Simulation summary

Crystal; Symmetry; Case; expt.; Theory; Result
GdScTe2; R-3m; -1.6% uniaxial strain along [1-100]; -; r2SCAN; "mean magnitude of the group velocity on the Fermi surface 4.596 10⁵ m/s; maximum local spin moment 6.846 μB"
As2Co2La; I4/mmm; -; volume = 17.21 Å³/atom (298 K, diffraction); PBE; atomic volume 17.4 Å3/atom
AlC2Nb3; P63/mmc; (0001) plane strained biaxially by -1%; -; optB88-vdW; electronic density of states near the Fermi level (within about 0.4 eV) 0.266 states/eV per atom
ordered PtGe0.125Si0.875; Cm; fixed Ni8GeSi7 cell; -; PBE; electronic density of states near the Fermi level (within about 0.4 eV) 0.212 states/eV per atom
BaSrTi2O6 (BST50); Fm-3m; -; -; optB88-vdW; electron band mass 0.58 m0
PtSe4Sn; P2/m; -; -; PBE+D3(BJ); "density ρ 7.779 g/cc; mean nearest-neighbor separation 2.567 angstrom; length of lattice vector a 5.346 angstrom; lattice parameter b 3.820 angstrom; unit cell dimension c 6.583 angstrom; conventional unit cell angle β 90.92 degrees"
Cd2MgSe5Zn2; C2/m; -; -; PBE; "density ρ 5.977 g/cc; mean nearest-neighbor separation 2.693 angstrom; length of lattice vector a 12.39 angstrom; lattice parameter b 5.585 angstrom; unit cell dimension c 8.755 angstrom; conventional unit cell angle β 134.7 degrees"
CdZnS2; P3m1; on the lattice of CdZnSe2; -; PBE0; calculated E_gap 2.58 eV